Calculated properties

Compound	Symmetry	System	Functional	Remark	Highest phonon wavenumber at q = 0 (without LO–TO splitting) [cm⁻¹]	experimental value
orthorhombic BrCl	Cmcm, #63	under biaxial strain of -1% in the (100) plane	PBEsol+D4	doubtful: it relaxed to a cell whose proportions differ from the given one's by over 8%; without LO-TO splitting	284	-
tetragonal MgSc2Pd3	P4/mmm, #123	-	r2SCAN	without LO-TO splitting	281	-
CaTiNi2	P4/mmm	-	PBEsol	without LO-TO splitting	261	-
rhombohedral WAl5	R32, #155	under uniaxial strain of +3.6% in the [1-100] direction, other dimensions fixed	PET-MAD-S 1.6 (machine-learned potential)	without LO-TO splitting	378	-
Y4Ga2O	I4/mmm	-	PBEsol	without LO-TO splitting	483	-
orthorhombic MgTiAu4	Cmmm, #65	-	PET-OMAD-S (machine-learned potential)	without LO-TO splitting	257	-
monoclinic Ga2B2N2SbAs	Cm, #8	-	PET-OMat-S (machine-learned potential)	without LO-TO splitting	828	-
GeBiTe3	R-3	on the lattice of GeSbTe3	r2SCAN+D3(BJ)	without LO-TO splitting	293	-
rhombohedral CdHgS2	R3m, #160	-	r2SCAN	without LO-TO splitting	290	-
Mo2Ge	P4/nmm	-	r2SCAN	without LO-TO splitting	264	-
monoclinic AuI	C2/m, #12	-	optB88-vdW	without LO-TO splitting	167	-
gamma TiAl	-	+3.6% shear deformation between [001] and [110]	r2SCAN	without LO-TO splitting	325	-
zinc-blende InP	F-43m	+1.8% shear strain between [001] and [110]	GFN1-xTB (tight binding)	without LO-TO splitting	335	unstrained InP (zincblende, F-43m): highest zone-centre phonon = 308.2 cm⁻¹ (4.2 K, quoted from earlier work)
monoclinic HfSiGe2O8	P2/m, #10	-	r2SCAN	without LO-TO splitting	873	-
orthorhombic V5Ni	Cmmm, #65	-	HSE06	without LO-TO splitting	311	-
orthorhombic Cd2Hg3S3Se2	Imm2, #44	under biaxial strain of +1.2% in the (001) plane	Stillinger-Weber (force field)	without LO-TO splitting	353	-